Simulation summary

Compound  Space group  System  Theory  Result  experiment
ZnLi3  I4/mmm, no. 139  -  DFT-LDA  density of states within about 0.2 eV of the Fermi energy 0.381 states/eV per atom; ⟨vF⟩ 8.323 10⁵ m/s  -
Sr2SnO4  Cmce, no. 64  ε_biax = -2% in the (100) plane  r²SCAN  calculated Eg (direct) 3.974 eV  unstrained Sr2SnO4 (Cmce): optical gap 4.6 eV (roughly, at an unstated temperature, by optical absorption)
Cu2IrZn  P4/mmm, no. 123  -  r²SCAN  density of states within about 0.2 eV of the Fermi energy 0.459 states/eV per atom; ⟨vF⟩ 5.408 10⁵ m/s  -
LiO8  C2, no. 5  ε_biax = -2.4% in the (001) plane  r²SCAN  atomic volume 9.7 A^3/atom  -
Rb2K2BeAs2  R-3m, no. 166  -  GGA-PBEsol  electron effective mass 0.25 m_0  -
LiScS2  I41/amd, no. 141  -  DFT-LDA  atomic volume 16.6 A^3/atom  -
Hf3ZrC4  Pm-3m, no. 221  -  r²SCAN  formation energy from the elements -1.12 eV per atom  -
Hf2SiC  P63/mmc  on the lattice of Hf2SiN  r²SCAN  density of states within about 0.2 eV of the Fermi energy 0.285 states/eV per atom  -
AuInSb  P4/nmm, no. 129  -  rSCAN  density of states within about 0.2 eV of the Fermi energy 0.330 states/eV per atom  -
TiPdAu2  Pmmn  -  GGA-PBEsol  atomic volume 15.7 A^3/atom  -
ZrTiCSe  P-6m2, no. 187  -  BEEF-vdW  atomic volume 15.1 A^3/atom  -
2H-WSe2  P63/mmc  +1.8% shear strain between [11-20] and [0001]  r2SCAN+D3(BJ)  elastic strain energy 0.359 meV per atom; shearing stress 0.309 GPa  -